DFT results

When AlIn₃P₃Sb (Pm) (uniaxial strain ∥ [100]: +1.2%) is calculated with DFT (PBEsol), the cell volume per atom is 26.1 Å^3/atom. As measured, unstrained CuInO2 (R-3m) has a volume of 13.60 Å³/atom (diffraction). When delafossite CuInO2 (R-3m) (-1.5% uniaxial strain along [11-20]) is calculated with HISS, the cell volume per atom is 13.4 Å^3/atom. When PdAlO₂ (P6₃/mmc) is calculated with DFT (PBEsol), the room-temperature resistivity is 3.4 micro-ohm cm. When TaSiP (P4/nmm) is calculated with SG4, the formation enthalpy is -0.77 eV/atom. We ran PET-OMAD-S (machine-learned potential) on LuSbO₄ (Cmmm) (remark: without LO-TO splitting) and found that its highest optical phonon frequency at Γ is 683 cm-1. When Ba₃SrTa₂O₉ (P3̄m1) (biaxial ε_∥ = -1%, (0001) plane) is calculated with EV93, the relative permittivity ε_r (electronic contribution, averaged over directions) is 4.224, the long-wavelength refractive index n_∞ averaged over polarisation directions is 2.055 and the signed birefringence (n_ε − n_ω) is -0.068. We ran DFT (LDA) on TiSnS₄ (P3m1) and found that its computed smallest direct gap is 0.478 eV. We ran SevenNet-0 (machine-learned potential) on Li₂SiTeO₆ (R3) and found that its incompressibility is 79 GPa. When Cd2HgS2Te (I-4m2) is calculated with DD-PBE0, the computed smallest direct gap is 0.852 eV. We ran AM05 on MgPd₅ (Cmmm) (biaxial ε_∥ = +2.4%, (001) plane) and found that its cell volume per atom is 14.8 Å^3/atom. We ran DFT (r2SCAN) on RuFeP₄ (P2/m) and found that its cell volume per atom is 13.6 Å^3/atom. When LaYPtPd (Amm2) is calculated with HSEsol, the electronic density of states near the Fermi level (within about 0.2 eV) is 0.526 states/eV per atom and the average Fermi velocity is 5.361 10⁵ m/s. We ran DFT (PBEsol) on RaSrF₂ (R3̄m) and found that its lowest optical phonon frequency at Γ (imaginary shown as negative) is 66.72 cm-1. When YGa (Cmcm) is calculated with r2SCAN+D3(BJ)-ATM, the electronic density of states near the Fermi level (within about 0.2 eV) is 0.740 states/eV per atom and the average Fermi velocity is 3.100 10⁵ m/s. When Zr₂AuZn (Pmmm) is calculated with DFT (PBEsol) (remark: without LO-TO splitting), the highest optical phonon frequency at Γ is 209 cm-1. When Pb₃SSeTe (P3m1) is calculated with DFT (PBEsol), the cell volume per atom is 37.4 Å^3/atom.